According to r2SCAN, SrMn2Ge [I4/mmm, no. 139] has a site magnetic moment (max.) of 4.04 μ_B, a magnetization of 0.27 T and a Fermi-level spin polarization magnitude of 10 %.

According to r2SCAN, the (112) face of Cr5Si3 [I4/mcm, no. 140] has a vacuum work function of 4.08 eV.

At the Boltzmann equation in the hybrid HSE06 level, Fe2VAl [Fm-3m, no. 225] (temperature: 300, grain: 50) shows an average κL at 300 K (HSE06, BTE) of 104.89 W/(m·K), a LTC in the most thermally resistive direction at 300 K from the phonon Boltzmann equation at the HSE06 level of 104.89 W/(m·K), a lattice thermal conductivity anisotropy ratio κ_max/κ_min at 300 K (BTE, HSE06) of 1.00, a phonon ⟨Γ/ω⟩ at 300 K (HSE06, BTE) of 0.10 %, a wave-like tunneling fraction of κL at 300 K from the Boltzmann transport equation with HSE06 of 0.00 % and a κl,avg (grain size 50 nm, 300 K, BTE/HSE06) of 38.82 W/(m·K). Experimentally, it has a thermal conductivity of 26 W/(m K) (polycrystal, 300 K, less the electrons' part, laser flash and 3-omega).

According to r2SCAN, Ag2Cd [Cmcm, no. 63] (no spin) has a ρ of 10.00 g/cm^3, an E_coh of 2.33 eV atom⁻¹ and an electronic DOS g(EF) of 0.27 per eV per atom.

According to r2SCAN, BaMn2OSe2 [P4/mmm, no. 123] has a magnetization M of 0.00 μB per atom.

At the r2SCAN level, Ti5NiSb3 [P63/mcm, no. 193] shows a shear modulus G of 72 GPa and a Young's modulus of 181 GPa.

According to r2SCAN, ZrMo2O5 [Pmmn] has an E_form of -2.38 eV atom⁻¹.

At the r2SCAN level, PbAlF7 [P2/c, no. 13] shows a ρ of 5.78 g/cm^3 and an E_coh of 4.21 eV atom⁻¹.

At the r2SCAN+rVV10 level, Cu3WSe5 [P3, no. 143] shows a magnetization M of 0.00 μB per atom.

At the r2SCAN level, the (11-20) surface of VWFe6 [P-6m2] shows a specific surface energy of 2.33 J m-2.

At the r2SCAN level, GdInO2 [C2/c, no. 15] shows a magnetization M of 0.00 μB per atom.

According to r2SCAN, La3Co4Ni11 [Cmmm, no. 65] has a ΔE vs. competing phases of 36 meV/atom and an electronic DOS g(EF) of 0.57 per eV per atom.

According to r2SCAN, Ni2C [Pbcn, no. 60] has a ρ of 7.75 g/cm^3, a ΔE vs. competing phases of 170 meV/atom, an E_coh of 5.47 eV atom⁻¹ and an electronic DOS g(EF) of 0.17 per eV per atom.

At the GW (G0W0@r2SCAN) level, WO3 [Fd-3m] shows a calculated band-gap energy of 3.87 eV. Experimentally, WO3 (phase not stated) has a band gap of 2.8 eV (indirect, approximate).

According to r2SCAN, the (01-14) surface of Cs3AgI2 [P-3m1] has a vacuum work function of 2.14 eV.

According to r2SCAN+U, ordered La2W1.5Mo0.5O7 [C2/m, no. 12] has a magnetization M of 0.36 μB per atom.